Computed values

PET-OMAD-S (machine-learned potential) run on cesium lead chloride (I4/mcm, no. 140) finished: volume = 34.4 Å³ per atom; vs observed: CsPbCl3 (Pm-3m): volume 35.22 Å³/atom (diffraction)
r2SCAN meta-GGA run on Ge4SnSSe4 (R3m), +2.25% uniaxial strain along [1-100] finished: volume = 24.2 Å³ per atom
DFT (PBEsol) run on CaPd2Ga3 (P6/mmm, no. 191) finished: phonon-limited resistivity at 300 K = 22.9 μΩ cm
DFT (PBEsol) run on Mg2Zn2Se3Te (Cm) (remark: without LO-TO splitting) finished: highest zone-center phonon = 285 cm⁻¹
HSE06 hybrid DFT run on Mg4LaZn3 (P4/mmm, no. 123) finished: formation energy = -0.14 eV per atom
WC run on NiZnTe (F-43m) finished: formation energy = -0.22 eV per atom
r2SCAN meta-GGA run on Ti2VSi2 (P4/mbm, no. 127), uniaxially strained by +1% along [110], zero transverse strain finished: lowest optical phonon at the zone centre (negative if imaginary) = 147.2 cm⁻¹
HSE06 hybrid DFT run on TmLa2O4I (P4/mmm, no. 123) finished: largest spin moment on one atom = 1.976 μB
MACE-MPA-0 (machine-learned potential) run on Heusler MnPd2In, ε_biax = -0.75% in the (001) plane finished: lowest optical phonon at the zone centre (negative if imaginary) = 109.5 cm⁻¹
MACE-MPA-0 (machine-learned potential) run on Ru2Ni3Ag (P4/mmm, no. 123) finished: formation energy = 0.19 eV per atom
DFT (PBEsol) run on Gd6As2PSb3 (C2/m, no. 12) finished: density = 7.794 g/cm³, mean distance to the nearest neighbour = 2.925 Å, lattice constant a = 7.260 Å, lattice constant b = 12.57 Å, lattice constant c = 7.362 Å, β of the conventional cell = 109.2 °
r2SCAN meta-GGA run on InAl3Sb4 (I-42m, no. 121) finished: density = 4.598 g/cm³, mean distance to the nearest neighbour = 2.694 Å, lattice constant a = 6.273 Å, lattice constant c = 12.53 Å, mean distance from the Sb site to its 4 nearest neighbours = 2.717 Å